Computed values

When CsRbSnBr6 (F-43m) is calculated with SevenNet-0 (machine-learned potential), the average volume per atom is 37.9 Å3/atom.
Measurements on CsH (Fm-3m) find a volume of 32.40 Å³/atom (diffraction). When rock-salt CsH is calculated with DFT (PBEsol), the average volume per atom is 30.7 Å3/atom.
We ran DFT-LDA on GeSb2Se4 (R-3m, No. 166) and found that its average volume per atom is 23.2 Å3/atom.
Experiment gives Sn (Fd-3m) a volume of 34.19 Å³/atom (diffraction). When α-Sn is calculated with DFT (PBE), the average volume per atom is 37.2 Å3/atom.
When HfZr5C2N4 (Pm) is calculated with PET-OMat-S (machine-learned potential), the average volume per atom is 12.4 Å3/atom.
We ran MACE-MPA-0 (machine-learned potential) on Mg6CdIn (P4/mmm) and found that its average volume per atom is 22.4 Å3/atom.
We ran MACE-MPA-0 (machine-learned potential) on SrPbHfRuO6 (Pmmm, No. 47) and found that its average volume per atom is 13.5 Å3/atom.
We ran AM05 on PbCaTi2O6 (I-42m, No. 121) and found that its average volume per atom is 11.6 Å3/atom.